Simulation summary

Calculations on RhCoSb$_6$ (space group No. 12) with r²SCAN yield a Sb 5p PDOS per atom integrated over occupied states of 3.3 and a VBM-referenced center of mass of the occupied Sb 5p partial DOS of -3.49 eV.
Calculations on Ni$_4$TaTi (space group No. 123) with r²SCAN yield an imaginary part of the interband dielectric function at 3 eV of 34 and an imaginary part of the interband dielectric function at 5 eV of 12.
Calculations on Fe$_4$TaHf (space group No. 216) with r²SCAN yield an imaginary part of the interband dielectric function at 3 eV of 17 and an imaginary part of the interband dielectric function at 5 eV of 9.0.
Calculations on NiCoTi$_4$As$_2$ (space group No. 6) with r²SCAN yield a Ti 3d partial density of states at the Fermi level per eV per Ti atom of 0.84, a Co 3d partial density of states at the Fermi level per eV per Co atom of 0.48, a Ni 3d partial density of states at the Fermi level per eV per Ni atom of 0.35, an As 4s partial density of states at the Fermi level per eV per As atom of 0.006 and an As 4p partial density of states at the Fermi level per eV per As atom of 0.079.
Calculations on AlCoKCl$_6$ (space group No. 5) with r2SCAN+U+rVV10 yield an enthalpy of formation of -1.64 eV atom⁻¹.
With r²SCAN, we obtain for bismuth titanate (space group No. 139) a hydrostatic bulk modulus of 140 GPa.
Calculations on Zr$_2$BiSe$_6$ (space group No. 12) with r2SCAN+rVV10 yield an unscreened Drude plasma frequency ħω_p of 1.62 eV, a minimum Drude plasma frequency over polarization directions of 0.78 eV, a ħω of the lowest plasmon of 18.53 eV, a solar absorptivity of the opaque material of 65 %, a VLT (10 nm film) of 36 % and a hyperbolic window width of 0.00 eV.
With r²SCAN, we obtain for Cu$_2$LiO$_2$ (space group No. 62) a K/G of 2.11, a longitudinal sound velocity v$_L$ of 5.46 km/s, a S-wave velocity V$_S$ of 2.94 km/s, an average speed of sound of 3.29 km/s, a Debye temperature θ$_D$ of 454 K and a minimum lattice contribution to the thermal conductivity of 1.4 W/mK.
With r²SCAN, we obtain for SnScAgS$_3$ (space group No. 63) an enthalpy of formation of -1.08 eV atom⁻¹.
With r2SCAN+rVV10, we obtain for C$_6$H$_4$ClN$_3$O$_5$ (space group No. 14) a mean atomic volume of 11.1 Å³/atom. In the lab, it shows a volume of 12.00 Å³/atom (293 K, diffraction).
Calculations on Ir$_2$RhY$_3$ (space group No. 65) with r²SCAN yield a plasma frequency ω$_p$ of 3.52 eV, a v$_F$,rms of 5.16 ×10⁵ m/s, a product of electrical resistivity ρ and carrier mean free path λ of 22.7 ×10⁻¹⁶ Ω m², a lowest plasma frequency ω$_p$ of 2.91 eV, a largest principal value of ω$_p$ of 3.81 eV and a product of resistivity and electron mean free path along the most favourable axis of 19.8 ×10⁻¹⁶ Ω m².
Calculations on Cu$_4$Mn$_3$Ge$_2$ (space group No. 189) with r²SCAN yield a saturation magnetization of 1.04 T and a spin polarization of the density of states at the Fermi level of 9 %.
With r²SCAN, we obtain for FeZr$_3$Sc$_3$Te$_2$ (space group No. 189) an enthalpy of formation of -0.55 eV atom⁻¹.
Calculations on InHf (space group No. 10) with r²SCAN yield an imaginary part of the interband dielectric function at 3 eV of 17 and an imaginary part of the interband dielectric function at 5 eV of 9.7.
Calculations on ZnNiMg$_{14}$ (space group No. 187) with r²SCAN yield an average interband dielectric loss factor ε″ over the 800–2500 nm band of 67.
Calculations on NiLaLiP$_2$ (space group No. 129) with r²SCAN yield a minimum nickel–phosphorus bond distance d$_{min}$ of 2.29 angstrom, a minimum lithium–phosphorus bond distance d$_{min}$ of 2.58 angstrom and a minimum lanthanum–phosphorus bond distance d$_{min}$ of 3.07 angstrom.
Calculations on Sn$_5$Nb$_6$ (space group No. 71) with r²SCAN yield an average Nb Bader charge of 0.55 e and an average Sn Bader charge of -0.66 e.
Calculations on Zn$_3$MgK$_2$F$_{12}$ (space group No. 166) with r²SCAN yield a minimum zinc–fluorine bond distance d$_{min}$ of 1.91 angstrom, a minimum magnesium–fluorine bond distance d$_{min}$ of 1.97 angstrom and a minimum potassium–fluorine bond distance d$_{min}$ of 2.80 angstrom.
With r²SCAN, we obtain for hexagonal AlPdY (space group No. 189) a position of the reflectivity dip of 460 nm and a reflectivity at the dip of 44 %.
With r2SCAN+U, we obtain for C-type chromium metaphosphate (space group No. 9) an enthalpy of formation of -2.43 eV atom⁻¹.
With r2SCAN+U shifted to the HSE06 gap, we obtain for FeMgF$_4$ (space group No. 2) a n$_∞$ of 1.47, an ion-clamped dielectric constant of 2.17, an index of refraction n for 589 nm light of 1.48, a birefringence Δn at long wavelengths of 0.019, an optical birefringence at 589 nm of 0.020 and an Abbe number V$_d$ of 76.
Calculations on perovskite TiSmO$_3$ with HSE (remark: 4f levels left out) yield a computed minimum direct band gap of 2.03 eV.
With r²SCAN, we obtain for NiMn$_2$Ge$_2$ (space group No. 26) an average atomic basin volume of manganese from Bader analysis of 11.3 Å^3, an average atomic basin volume of nickel from Bader analysis of 13.1 Å^3 and an average atomic basin volume of germanium from Bader analysis of 18.0 Å^3.
Calculations on Al$_2$GaPdSc$_3$Ge$_2$ (space group No. 38) with r²SCAN yield a minimum palladium–aluminum bond distance d$_{min}$ of 2.57 angstrom, a minimum aluminum–germanium bond distance d$_{min}$ of 2.58 angstrom, a minimum gallium–germanium bond distance d$_{min}$ of 2.62 angstrom and a minimum scandium–palladium bond distance d$_{min}$ of 2.79 angstrom.